Computed values

Formula	Space group	System	Functional	Volume [Å^3/atom]	experiment
Ag2MnSnS4	I-42m	-	MACE-MPA-0 (machine-learned potential)	20.5	-
Cs2FeGeTe4	I-42m	-	DFT (r2SCAN)	38.1	-
W2Mo4C5Si	P3m1	-	PET-OMat-S (machine-learned potential)	11.2	-
Hf5Ta3V4	I4mm	-	PET-OMat-S (machine-learned potential)	18.4	-
Ti3MoAl2	P-3m1	-	DFT-LDA	15.2	-
Co2AlGe2	P-3m1	-	PET-OMat-S (machine-learned potential)	13.7	-
α-lithium boronitride	-	under 5 GPa pressure	SOGGA	8.6	Li3BN2 (P42/mnm) at ambient pressure: volume 9.45 Å³/atom (diffraction)
TiTaHfAl5	P4/mmm	-	DFT (PBEsol)	16.4	-